Simulation summary

t-lanthanum vanadate / LDA / calculated VBM–CBM gap 2.90 eV [measured: LaVO4 (monoclinic monazite, P21/c): band gap = 3.4 eV (powder, 300 K, diffuse reflectance)]
Ga₅AlN₆ [P31m], (101̄0) surface, 14.4 Å thick layer / PBE / ionization potential (IP) 5.90 eV
NbWAlC [P6̄m2], substitutional boron impurity at the carbon site (B_C), 1-in-8 replacement / r2SCAN (remark: doubtful: it includes the strain energy of another functional's geometry) / ΔE_sub -0.24 eV
TiMoFe₂ [P4/mmm], (110) surface, 6.3 Å thick layer / LDA / net spin moment 0.11 μ_B/atom